Calculations on Hf2ZrN2 in R-3m with r²SCAN+rVV10 yield an elastic shear modulus of 146 GPa and a Young's modulus of 358 GPa.
Calculations on Ba4CeO6 in R-3c with r²SCAN+rVV10 yield a bulk modulus K of 79 GPa.
With r²SCAN, we obtain for Zr6NiGa2 in P-62m a maximum local moment m_max of 0.05 μB, a net magnetization of 0.05 T and a magnitude of the spin polarisation P at the Fermi energy of 19 %.
Calculations on the (111) surface of ZnSnBi2 in I-42d with r²SCAN+rVV10 yield a surface energy γ of 0.57 J/m2.
With r²SCAN, we obtain for CdAlAsSe in R3m a heat of formation of -0.68 eV atom⁻¹.
Calculations on BiNbO4 in P-1 with HSE yield a computed minimum vertical gap between the valence and conduction bands of 3.76 eV and a computed band gap including spin-orbit coupling of 3.60 eV. As measured, BiNbO4 (P-1) has an optical gap of 3.36 eV (at an unstated temperature, by diffuse reflectance, on a polycrystal) and a band gap of 3.36 eV (powder, diffuse reflectance).
With GGA-PBEsol, we obtain for the (211) surface of Co2NiGe2 in Pmma (nonmagnetic calculation) a work function of 4.79 eV.
With r²SCAN+rVV10, we obtain for FeIn31Sn16Se16 in P2 a V/N of 32.2 A^3/atom.
With r²SCAN+rVV10, we obtain for Na15Ba12HfAs16 in P1 a heat of formation of -1.00 eV atom⁻¹.
With RPBE, we obtain for the (0001) surface of A7 antimony (slab: large) an energy of adsorption of OOH (GGA-RPBE) of 4.142 eV.
With G0W0 from r²SCAN, we obtain for SiO2 in Cm (start: r²SCAN) a minimum direct G0W0 band gap (r2SCAN starting point) of 9.81 eV and an Eg,dir − Eg (G0W0 on r2SCAN) of 0.00 eV. Experimentally, SiO2 (P42/mnm) has an optical gap of 8.75 eV (single crystal, 290 K, optical absorption threshold).
With r²SCAN+rVV10, we obtain for BaMg11Hg in C2/m a net magnetic moment μ of 0.00 μB/atom.
Calculations on the (0001) surface of Ba3Mn2O8 (barium manganate(V)) in R-3m with the study of adsorption in HSE06 (starting from r²SCAN's structures) yield a ΔE_H* (HSE06) of -0.59 eV.
With a hydrogen-like model (on r²SCAN+rVV10's band mass), we obtain for a Sb-on-Te substitution in Sc2GeTe4 in C2/m (remark: a hydrogen-like estimate) an acceptor level position above Ev of 0.00 eV and an ionisation energy of the defect's deepest level with respect to the closer band edge of 0.00 eV.
Calculations on CaAl2O4 (monocalcium aluminate) in P4122 with r²SCAN yield a mass density of 3.58 g/cm³, an energy above the convex hull of competing phases of 177 meV/atom and an energy of cohesion of 6.10 eV atom⁻¹. Measurements on CaAl2O4 (monoclinic, P21/c) find a density of 2.98 g/cm³ (298 K).
With r²SCAN, we obtain for Na2OsO5 in Cc a heat of formation of -1.41 eV atom⁻¹.
With r²SCAN, we obtain for Zr3TaZn8 in R3m a bulk modulus K of 125 GPa.
With the study of doping limits (r²SCAN, against HSE06's band edges), we obtain for chalcopyrite BeSnP2 an upper limit of the Fermi level under n-type doping, measured down from the CBM of -0.02 eV and a Fermi-level limit for hole doping, measured upward from the top of the valence band of -0.07 eV.
With r²SCAN, we obtain for CuGa2AsS2 in I-4m2 a net magnetic moment μ of 0.00 μB/atom.
With r²SCAN, we obtain for the (001) surface of LiRh3 in Imm2 a surface energy γ of 2.10 J/m2.
Calculations on the (100) surface of zircon-type thorium germanate (atoms: as cut, against: GaAs) with band alignment (HSE06, as a correction to r²SCAN) yield a conduction-band discontinuity ΔEC with respect to GaAs (HSE06 hybrid functional) of 1.10 eV, an Ev(GaAs) − Ev at the HSE06 level of 3.39 eV and a lower of the HSE06 electron and hole injection barriers from GaAs of 1.10 eV.
With r²SCAN+rVV10, we obtain for GdBi3 in P63/mmc a net magnetic moment μ of 0.00 μB/atom.
With r²SCAN, we obtain for the (40-1) surface of MgCdBr4 in C2/m a surface energy γ of 0.12 J/m2.
Calculations on the (011) surface of RbEuAsSe3 in P21/c with r²SCAN+rVV10 yield a surface energy γ of 0.40 J/m2.
With r²SCAN, we obtain for chalcopyrite silver gallium telluride a mass density of 5.85 g/cm³, an energy above the convex hull of competing phases of -42 meV/atom and an energy of cohesion of 2.90 eV atom⁻¹. When it is measured, the density is 6.05 g/cm³ (chalcopyrite, X-ray) and the cohesive energy is 2.81 eV per atom (mass spectrometry).
With r²SCAN, we obtain for the (02-1) surface of LiAg5Cd4 in P-1 a work function of 4.30 eV.
With r²SCAN, we obtain for TaW2 in Fmmm a heat of formation of -0.07 eV atom⁻¹.
With r²SCAN, we obtain for TiTaNi6 in P-6m2 a heat of formation of -0.39 eV atom⁻¹.
Calculations on ZrZnIn in Cmmm with r²SCAN yield an elongation of the crystal's equilibrium form of 1.07, a flatness of the Wulff construction of 1.1, a mean surface energy of the equilibrium morphology of 1.40 J/m2, an E_f of a 5 nm nanoparticle of -0.148 eV atom⁻¹ and a particle sphericity from the Wulff construction of 0.94.
With r²SCAN, we obtain for Co16Ru47Cu in Cm a maximum local moment m_max of 1.40 μB, a net magnetization of 0.00 T and a magnitude of the spin polarisation P at the Fermi energy of 1 %.
With r²SCAN+rVV10, we obtain for In2Ta2NbSe6 in R32 a bulk modulus K of 47 GPa.
With r²SCAN, we obtain for the (301) surface of TiPt8 in I4/mmm (slab: large) a meta-GGA (r2SCAN) adsorption energy for *S of -1.92 eV.